Compound  Symmetry  Case  Method  Result  expt.
Ca2Cd2O3S  P4/mmm  -  MACE-MPA-0 (machine-learned potential)  lowest optical phonon at the zone centre (negative if imaginary) -109.0 cm⁻¹  -
NiLa2SiO6  #123  -  SevenNet-0 (machine-learned potential)  shear modulus (Hill average) 83.25 GPa; Young's modulus (Hill average) 215.7 GPa; elastic constant C11 307.7 GPa; elastic constant C12 100.6 GPa; elastic constant C13 115.9 GPa; elastic constant C33 302.5 GPa  -
AlInO3  #146  -  DFT-PBE  volume 11.7 Å³/atom  -
AlBN2  P3m1  +4.5% biaxial strain in the (0001) plane  DFT-PBEsol  volume 8.8 Å³/atom  -
VTi2Hf2N5  #44  -  revTPSS  net moment 0.12 μB/atom  -
CdZnSSe  R3m  -  DFT-PBE  calculated band gap 0.68 eV  Cd0.5Zn0.5S0.5Se0.5 (wurtzite, P63mc): band gap = 2.43 eV (film, 300 K, optical transmission)
FeOCl  #13  -0.5% strain applied along the [100] axis  LDA+U  net moment 0.00 μB/atom  -
Ge3SiO8  #12  -2.4% strain applied along the [100] axis  DFT-HSE06  calculated smallest direct gap 4.431 eV  -
Co3Pd  #221  -  DFT-PBEsol  energy of formation 0.08 eV/atom  -
VHf2C3  #164  -  DFT-PBEsol  density of states within about 0.2 eV of the Fermi level 0.385 states/eV per atom  -
AlB7N8  #35  -3% strain applied along the [001] axis  r²SCAN+rVV10  calculated smallest direct gap 4.700 eV  -
Zn3Mg2O5  #160  -  MACE-MPA-0 (machine-learned potential)  lowest optical phonon at the zone centre (negative if imaginary) 62.49 cm⁻¹  -
AlNiPtAs  #31  -  DFT-PBE  density of states within about 0.2 eV of the Fermi level 0.318 states/eV per atom  -
Pb2Sn2N3F3  Pmmm  -  SevenNet-l3i5 (machine-learned potential)  energy of formation -0.58 eV/atom  -
InBN2  #115  uniaxial ε_[110] = +1.5%, ε⊥ = 0  GW (G0W0@PBE)  calculated smallest direct gap 1.289 eV  -
HfZrO4  I41/a  +2.4% uniaxial strain along [001]  PET-OMat-S (machine-learned potential)  volume 11.6 Å³/atom  -